Simulation summary

Measurements on bulk Fe (Im-3m) find a band gap of 0 eV (a metal, no gap).
Q: What does LDA give for a (111)-oriented surface of iron (Fe) [Fm-3m, No. 225] (11.8 Å thick film)?
A: The computed energy gap is 0.00 eV.

In the lab, bulk Sn (Fd-3m) shows a band gap of 0 eV (at an unstated temperature).
Q: What does LDA give for a (311)-oriented surface of alpha-tin (5.9 Å film with H-terminated surfaces)?
A: The computed energy gap is 1.30 eV.

Task: estimate the HSE06 result for a (11-20)-oriented surface of PtNi2Si3 [R3m, No. 160] (7.4 Å thick film).
Answer: computed energy gap 0.00 eV

Q: What does PBEsol+DMFT give for TaIr2Co [Ama2, No. 40]?
A: The computed energy gap is 0.00 eV.

Task: estimate the HSE06 result for sodium aurate (NaAuO2) [Cmcm, No. 63].
Answer: computed energy gap 2.94 eV

Task: estimate the HISS result for Nb4V2C3 [P31m, No. 157].
Answer: computed energy gap 0.00 eV

Q: What does HISS+SOC give for a slab cut parallel to the (11-20) plane of CsPtF6 (slab thickness of about 8 Å, indexed in the ordered cell, F atoms nearest the surface replaced with Cl)?
A: The computed energy gap is 0.00 eV.

Q: What does rev-vdW-DF2 give for a slab cut parallel to the (001) plane of WPd4 (thickness ~8 Å, Pt replacing the outermost Pd atoms)?
A: The computed energy gap is 0.00 eV.

Task: estimate the TM result for a (001)-oriented surface of ZrTiAg [P4/nmm, No. 129] (9.3 Å thick film).
Answer: computed energy gap 0.00 eV

Q: What does r2SCAN give for the (100) surface of SnPtO4 [Cmmm] (6.5 Å film)?
A: The computed energy gap is 0.56 eV.

Task: estimate the PBEsol result for a slab cut parallel to the (001) plane of LaAuIn (slab thickness of about 12 Å, indexed in the ordered cell, La atoms nearest the surface replaced with Ca).
Answer: computed energy gap 0.00 eV

Q: What does PBEsol+DMFT give for a (010)-oriented surface of BaVSn2F8 [P-1, No. 2] (16.5 Å thick film)?
A: The computed energy gap is 3.05 eV.

Q: What does HSEsol give for an isolated sheet of Pd5SnSe2 [I4/mmm, No. 139] (number of layers: 1)?
A: The computed energy gap is 0.00 eV.

Q: What does PBEsol give for the (11-20) surface of Sc4GaC2Bi [P-6m2] (8.4 Å film)?
A: The computed energy gap is 0.00 eV.

Q: What does HSE06 give for the (110) surface of PdNiSb [F-43m] (4.1 Å film)?
A: The computed energy gap is 0.00 eV.

Task: estimate the HSE06 result for a (010)-oriented surface of SrZn2F6 [C2/m, No. 12] (8.0 Å thick film).
Answer: computed energy gap 6.77 eV

Task: estimate the HSE06 result for a (101) film of La2PdGa10 (about 13 Å thick (on the ordered crystal's own axes)).
Answer: computed energy gap 0.00 eV

Q: What does LDA give for the (010) surface of PdNi3 [C2/m] (6.4 Å film)?
A: The computed energy gap is 0.00 eV.

Task: estimate the LMBJ result for NaCu3ZrTeSeS2 [Cm].
Answer: computed energy gap 2.00 eV

Q: What does HSE06 give for a (001)-oriented surface of Ta2Mn [I4/mmm, No. 139] (14.5 Å thick film)?
A: The computed energy gap is 0.00 eV.

Task: estimate the rSCAN result for AlInGa4Te3S3 [Cm, No. 8].
Answer: computed energy gap 1.51 eV

Task: estimate the HSE06 result for a (001)-oriented surface of Co5Se8 [F-43m, No. 216] (9.7 Å thick film).
Answer: computed energy gap 0.00 eV

Q: What does HSE06 give for cobalt(II) fluorosulfate (CoS2O6F2) [P-3, No. 147]?
A: The computed energy gap is 4.92 eV.

Q: What does r2SCAN+rVV10 give for a (11-20)-oriented surface of TaFeB4 [P6/mmm, No. 191] (4.6 Å thick film)?
A: The computed energy gap is 0.00 eV.

Task: estimate the PBEsol result for a (100)-oriented surface of MgLu2Ge2 [P4/mbm, No. 127] (10.6 Å thick film).
Answer: computed energy gap 0.00 eV

Q: What does HISS give for an isolated sheet of Ta2CrS5Se [Cm, No. 8] (thickness of 2 layers)?
A: The computed energy gap is 0.00 eV.

Task: estimate the HISS result for a (11-20)-oriented surface of Hf3O [P6322, No. 182] (5.5 Å thick film).
Answer: computed energy gap 0.00 eV

Task: estimate the HSE06 result for Ti4Ir3 [R-3].
Answer: computed energy gap 0.00 eV

Task: estimate the vdW-DF3-opt1 result for a (100)-oriented surface of YOs2Si2 [I4/mmm, No. 139] (4.1 Å thick film).
Answer: computed energy gap 0.00 eV

Task: estimate the HISS result for a (010)-oriented surface of In5NP3As [Cm, No. 8] (8.1 Å thick film).
Answer: computed energy gap 2.00 eV

In experiments on AlGa2N3 (alloy, P63mc), the band gap is 4.09 eV (film, photoluminescence peak).
Q: What does HSE06@PBE give for AlGa2N3 [Cmc21, No. 36]?
A: The computed energy gap is 3.99 eV.

Q: What does HSE06 give for YZrAs [P4/nmm, No. 129]?
A: The computed energy gap is 0.00 eV.